Q: What does r2SCAN+U give for Cu₂BiLiO₄ in P4/nmm?
A: The average volume of lithium atoms by Bader partitioning is 3.0 Å^3, the average volume of bismuth atoms by Bader partitioning is 21.0 Å^3, the average volume of copper atoms by Bader partitioning is 11.4 Å^3 and the average volume of oxygen atoms by Bader partitioning is 13.4 Å^3.

Task: estimate the r²SCAN result for Pt₄Pd₃Fe in I4/mmm.
Answer: optical absorption per unit volume of a small spherical particle in water between 400 and 700 nm 12 μm²/μm³ and optical absorption per unit volume of a small spherical particle in water between 700 and 1350 nm 2.5 μm²/μm³

Task: estimate the r²SCAN result for Ta₃LaSr₃O₁₂ in R3m.
Answer: electron effective mass for density of states calculations 3.4 m_e, CB effective density of states at 300 K 1.6e+20 cm⁻³, CB1–CB2 separation 0.00 eV, effective mass (holes) 3.5 m_e, hole DOS mass mdh 4.1 m_e and effective DOS Nv (T = 300 K) 2.1e+20 cm⁻³

Task: estimate the r2SCAN+rVV10 result for CH₇F₅N₄Zr in Pnma.
Answer: H 1s orbital occupancy per atom 0.5, DOS-weighted average of E − E_VBM over occupied H 1s states -7.01 eV, F 2p orbital occupancy per atom 5.6 and DOS-weighted average of E − E_VBM over occupied F 2p states -3.67 eV

Task: estimate the r2SCAN+rVV10 result for C₁₀H₁₆Cl₄CoN₆O₂ in C2/c.
Answer: formation energy from the elements -0.41 eV atom⁻¹

Task: estimate the r²SCAN result for Y2Pd5Ge3 in Cmc21.
Answer: electronic density of states at the Fermi level N(EF) 0.38 per eV per atom

Q: What does HSE06 give for GeSe in Imm2?
A: The calculated electronic band gap is 0.99 eV.
Experimentally, GeSe (Pnma) has a band gap of 1.0 eV (single crystal, optical absorption).

Q: What does r²SCAN give for Pt₂Mg₄Sr in P4₂/mnm?
A: The electronic density of states at the Fermi level N(EF) is 0.40 per eV per atom.

Q: What does r²SCAN give for AlZn₅Ag in C2/c?
A: The Ag 4d contribution to N(EF) in states per eV per Ag atom is 0.037, the Zn 3d contribution to N(EF) in states per eV per Zn atom is 0.007 and the Al 3p contribution to N(EF) in states per eV per Al atom is 0.33.

Q: What does r2SCAN+rVV10 give for BiBeNb in Cmcm?
A: The formation energy from the elements is -0.17 eV atom⁻¹.

Q: What does r²SCAN give for Co₉VTa₂ in P4/mmm?
A: The imaginary part of the dielectric constant due to interband transitions at 3 eV is 32 and the imaginary part of the dielectric constant due to interband transitions at 5 eV is 7.9.

Q: What does r2SCAN+rVV10 give for HgLaRbTe₃ in Cmcm?
A: The formation energy from the elements is -1.23 eV atom⁻¹.

Task: estimate the r2SCAN shifted to the HSE06 gap result for YRuH5 in Immm.
Answer: calculated absorption onset relative to the band gap 1.30 eV, E_onset (direct absorption, α = 10/μm) 4.05 eV, α_direct at λ = 589 nm 0.00 per μm and ideal solar cell efficiency for a 0.5 μm thick absorber with direct absorption only 4.8 %

Task: estimate the r2SCAN+rVV10 result for InHg₂KS₄ in I222.
Answer: V/N 26.7 Å³ per atom

Q: What does r²SCAN give for ABW-type AlCsSiO₄?
A: The conduction-band effective mass is 0.44 m_e.

Task: estimate the r²SCAN result for NbBa₃LiO₆ in R-3c.
Answer: principal EFG component Vzz at the O site -0.89 ×10²¹ V/m², O-site field-gradient asymmetry parameter 0.07, O quadrupolar coupling magnitude 0.549 MHz and highest-frequency O NQR line 0.164 MHz